Calculated properties

Calculations on AuNi9In2 (Cmmm, #65) (at 6 gigapascals) with GGA-PBE yield a volume of 12.5 Å³ per atom.
Calculations on MgMnBO4 (Ccc2, #37) with PBE+U yield a volume of 12.2 Å³ per atom.
Calculations on MgZnGeO4 (Imma, #74) with GGA-PBEsol yield a mean electron effective mass of 0.30 electron masses.
With SCAN, we obtain for SrAlSiH (P3m1) a volume of 19.0 Å³ per atom.
Calculations on Pb2SnTiO6 (P4/mmm, #123) with PBE+rVV10L (remark: doubtful: it includes the strain energy of another functional's geometry) yield a formation energy of -1.94 eV per atom.
With MACE-MPA-0 (machine-learned potential), we obtain for ScGa3B3 (R3m) a lowest optical phonon at the zone centre (negative if imaginary) of -82.61 cm⁻¹.
Calculations on LaTiO2Se (P4/mmm) (on the lattice of LaTiO2S) with GGA-PBE yield a density of states within about 0.2 eV of the Fermi level of 0.369 states/eV per atom.
Calculations on Y2CuS4 (I4/mmm, #139) (constrained to the La2CuS4 lattice) with GGA-PBEsol yield a mean distance to the nearest neighbour of 2.498 Å and a mean distance from the Y site to its 9 nearest neighbours of 3.062 Å.
With PET-OMAD-S (machine-learned potential), we obtain for LiIn3As2Se2 (P-4m2, #115) a formation energy of -0.51 eV per atom.
Calculations on Ba2ZrTiO6 (P4mm, #99) (-2% isotropic strain within the (110) plane) with rigid-ion Morse (force field) (remark: doubtful) yield a volume of 13.5 Å³ per atom.
With GGA-PBEsol, we obtain for silver niobate (C2/m, #12) a lowest optical phonon at the zone centre (negative if imaginary) of -62.15 cm⁻¹.
With GGA-PBEsol, we obtain for Tl2LiInCl6 (P4/mmm, #123) a bulk modulus of 26 GPa.
Calculations on WRe3Se5Te3 (P3m1, #156) with r²SCAN yield a net magnetic moment of 0.23 μB per atom.
Calculations on rock-salt zirconium nitride (Fm-3m, #225) (uniaxial [001] strain of -1.6%) with GGA-PBE yield a lowest optical phonon at the zone centre (negative if imaginary) of 470.8 cm⁻¹.
Calculations on BaHfSb2 (I4/mmm, #139) with LDA yield a density of states within about 0.2 eV of the Fermi level of 0.855 states/eV per atom.
Calculations on wurtzite gallium arsenide (P6_3mc, #186) (uniaxial [0001] strain of +3.6%) with AM05 yield a lowest optical phonon at the zone centre (negative if imaginary) of 60.01 cm⁻¹.
With r²SCAN, we obtain for YSc2InN4 (I-4m2, #119) (remark: doubtful) a static dielectric constant of 65.4.
Calculations on Hf2Zr2TiN5 (R-3m, #166) with GGA-PBEsol yield a lattice constant a of 3.160 Å, a lattice constant c of 38.66 Å, a density of 9.795 g/cm³, a mean distance to the nearest neighbour of 2.219 Å, a shortest distance from N to its first shell of neighbours of 2.180 Å and a longest distance from N to its first shell of neighbours of 2.293 Å.
Calculations on cubic perovskite cesium lead triiodide with LDA (remark: doubtful: it includes the strain energy of another functional's geometry) yield a formation energy of -1.24 eV per atom. In the lab, CsPbI3 (Pnma) shows a formation enthalpy of -1.117 eV/atom (solution calorimetry in DMSO).
Calculations on Al2SeS (P3m1, #156) (+1.5% isotropic strain within the (0001) plane) with HSE06@PBE yield a theoretical band gap of 1.87 eV.
Calculations on HfTi3O8 (C222, #21) (at 12 gigapascals) with GGA-PBEsol (remark: doubtful) yield a hole mass (harmonic mean over directions) of 1.894 m_e.
Calculations on InGaCdO4 (R3m, #160) with LDA yield a theoretical smallest direct gap of 0.439 eV.
With GLLB-SC, we obtain for antifluorite magnesium germanide (Fm-3m, #225) a theoretical smallest direct gap of 1.684 eV. In experiments on it, the smallest direct gap is 1.6 eV (fluorite, Γ15 to Γ1 transition, from optical spectra).
Calculations on Ga2PAs (Pm) (+1.2% biaxial strain in the (010) plane) with LDA yield a volume of 21.2 Å³ per atom.